| Compound | Symmetry | System | Functional | Remark | Result | expt. |
|---|---|---|---|---|---|---|
| monoclinic Mg$_4$MnCd$_3$S$_4$Te$_4$ | Cm, monoclinic | +3% uniaxial strain along [010] | GGA-PBEsol | - | largest spin moment on one atom 4.218 μB; energy relative to the unstrained cell 3.009 meV/atom; uniaxial stress, positive in tension 1.155 GPa | - |
| tetragonal Ag$_2$FeCuP$_2$O$_8$ | P$\bar{4}$, tetragonal | +3% uniaxial strain along [001], other dimensions held | r2SCAN meta-GGA | - | largest spin moment on one atom 3.641 μB; energy relative to the unstrained cell 1.451 meV/atom; uniaxial stress, positive in tension 1.118 GPa | - |
| tetragonal gadolinium niobate | - | +2.4% biaxial strain in the (001) plane, other dimensions held | r2SCAN meta-GGA | - | largest spin moment on one atom 6.753 μB | - |
| rhombohedral CdMoF$_6$ (cadmium molybdenum fluoride) | R$\bar{3}$, rhombohedral | +1.6% biaxial strain in the (0001) plane, other dimensions held | HSE06 hybrid DFT | doubtful: it relaxed to a cell whose proportions differ from the given one's by over 8% | largest spin moment on one atom 1.290 μB; energy relative to the unstrained cell 0.426 meV/atom; mean in-plane stress, positive in tension 0.308 GPa | - |
| NiTa2O6 | P42/mnm | - | DFT-LDA | - | largest spin moment on one atom 1.523 μB | ordered moment 1.6 μB (for Ni, 1.5 K, neutron powder diffraction) |
| tetragonal ZrVF$_6$ (zirconium vanadium fluoride) | I4/mmm, tetragonal | - | rSCAN | - | largest spin moment on one atom 2.642 μB | - |
| NaCrHfTe4 | Cm | spins alternating (001) planes | HISS | - | largest spin moment on one atom 3.538 μB | - |
| cubic Sr$_2$HfMoO$_6$ (strontium hafnium molybdenum oxide) | Fm$\bar{3}$m, cubic | on the lattice of Ba2HfMoO6 | MN12-SX | - | largest spin moment on one atom 1.821 μB | - |
| rhombohedral ZnMoF$_6$ (zinc molybdenum fluoride) | R$\bar{3}$, rhombohedral | - | MS-B86bl | - | largest spin moment on one atom 1.710 μB | - |
| rhombohedral MnCr$_2$SiSe$_6$ | R3, rhombohedral | +2% biaxial strain in the (0001) plane, other dimensions held | HSE06 hybrid DFT | - | largest spin moment on one atom 4.573 μB; energy relative to the unstrained cell 9.228 meV/atom; mean in-plane stress, positive in tension 3.453 GPa | - |
| monoclinic SrCuCrS$_3$ (strontium copper chromium sulfide) | P2$_1$/m, monoclinic | spins 90° spiral | WC | - | largest spin moment on one atom 2.531 μB; energy relative to the parallel start 40.49 meV per Cr atom | - |
| tetragonal MgCoC$_4$N$_4$Se$_4$ | I$\bar{4}$, tetragonal | - | DFT-LDA | - | largest spin moment on one atom 2.425 μB | - |